Simulation summary

compound  space group  case  functional  remark  result  measured
MnLiAs  P4/nmm, No. 129  -  DFT (PBEsol)  -  maximum site-projected spin moment 3.434 Bohr magnetons  ordered moment = 3.72 μB (tetragonal, antiferromagnetic, for Mn, 1.6 K, neutron powder diffraction)
Mn2LaBaS5  P4/mmm, No. 123  at 2 gigapascals  DFT (PBEsol)  -  N(E) within ~0.2 eV of EF 0.414 states/eV per atom; spin polarisation of the electronic states near the Fermi level -23.73 %; maximum site-projected spin moment 3.541 Bohr magnetons; magnetocrystalline anisotropy per atom (positive favours an easy axis over an easy plane) 0.012 meV/atom; volumetric magnetocrystalline anisotropy Kmc (positive for easy axis, negative for easy plane) 0.097 MJ/m³; orbital moment of the most magnetic element 0.007 Bohr magnetons  -
Y6Sb5S  C2/m, No. 12  -  PET-MAD-S 1.6 (machine-learned potential)  -  Hill shear modulus 37.74 GPa; E_VRH 93.98 GPa; Poisson's ratio (Voigt–Reuss–Hill average) 0.245; longitudinal wave velocity of the polycrystalline aggregate 4.419 km s⁻¹; transverse wave speed cT in a polycrystalline solid 2.568 km s⁻¹; elastic-constant Debye temperature TD 278.1 K  -
Pd2Ru3Ta3  Pmmm, No. 47  (100) plane strained biaxially by -2.25%  DFT (PBEsol)  -  N(E) within ~0.2 eV of EF 0.721 states/eV per atom; elastic strain energy 19.90 meV/atom; ⟨σ∥⟩ (tension positive) -9.552 GPa  -
CaMgAu2Si2  P-3m1  -  PET-OMat-S (machine-learned potential)  -  frequency of the lowest Γ-point optical mode (negative values denote imaginary frequencies) 47.30 cm-1  -
AlCuNi2  P2/m, No. 10  -  DFT (r2SCAN)  -  volume per atom 11 Å^3/atom  -
Ni14CoMn  Amm2, No. 38  uniaxially strained by -3.6% along [010]  DFT (r2SCAN)  -  total magnetic moment per atom 1.0 μB per atom  -
Ti2Cu3  P4/nmm  +1.12% shear strain between [100] and [001]  SOGGA  -  N(E) within ~0.2 eV of EF 0.484 states/eV per atom; spin polarisation of the electronic states near the Fermi level -5.53 %; maximum site-projected spin moment 0.242 Bohr magnetons  -
monoclinic gallium sesquiselenide  -  -  DFT (r2SCAN)  -  smallest first-neighbour distance of selenium 2.337 Å; distance from selenium to the furthest atom in its first coordination sphere 2.470 Å  -
VNbZrN3  Imm2, No. 44  -  DFT (PBEsol)  -  total magnetic moment per atom 0.1 μB per atom  -
CH2ClI  Pna2_1, No. 33  -  r²SCAN+D3(BJ)  -  volume per atom 20 Å^3/atom  volume = 20.71 Å³/atom (180 K, diffraction)
GaCo4Sc5  P4/mmm, No. 123  uniaxially strained by +1.6% along [100]  DFT (PBEsol)  -  volume per atom 15 Å^3/atom  -
CuSc3SiS7  P6_3, No. 173  [1-100], [11-20] shear strain component = +1.12%  MACE-MPA-0+D3(BJ) (machine-learned potential)  -  elastic strain energy 0.274 meV/atom; shearing stress (τ) 0.443 GPa  -
VHfS4  I-4  spins ferromagnetic  DFT (r2SCAN)  -  total magnetic moment per atom 0.2 μB per atom  -
chalcopyrite CdSiAs2  I-42d  -2% uniaxial strain along [001]  PET-OMAD-S (machine-learned potential)  -  volume per atom 24 Å^3/atom  -
V2Ti2C3  R3m, No. 160  (0001) plane strained biaxially by -2%  MN15-L  -  N(E) within ~0.2 eV of EF 0.390 states/eV per atom  -
VNa2LiSe4  I-42m, No. 121  -  DFT (PBEsol)  -  calculated band gap 0.7 eV  -
ordered Ga0.6Al0.4P0.2Sb0.8  R3m, No. 160  uniaxially strained by -2.4% along [11-20]  DFT (r2SCAN)  -  volume per atom 27 Å^3/atom  -
Pt2VSSe5  P3m1, No. 156  AFM stacking of FM (0001) layers  rVV10  -  lattice parameter a 3.709 Å; cell length c 16.07 Å; crystallographic density Dx 7.527 g/cm³; average nearest-neighbour interatomic distance 2.537 Å  -
Ta5Nb  P-3m1  +1.5% uniaxial strain along [0001]  SCAN  -  N(E) within ~0.2 eV of EF 1.307 states/eV per atom  -
sodium tin tribromide  P1, No. 1  -  hybrid DFT (HSE06)  -  calculated band gap 2.9 eV  -
gallium bismide  P2/m, No. 10  -  MACE-MPA-0 (machine-learned potential)  -  volume per atom 26 Å^3/atom  -
C10H18Br2N4S2Sn  P-1, No. 2  -  rVV10  doubtful: the cell isn't fully relaxed  frequency of the lowest Γ-point optical mode (negative values denote imaginary frequencies) -41.76 cm-1  -
Pd5Cu3  I4mm  on the lattice of Ag5Cu3  DFT (PBEsol)  -  K0 112 GPa  -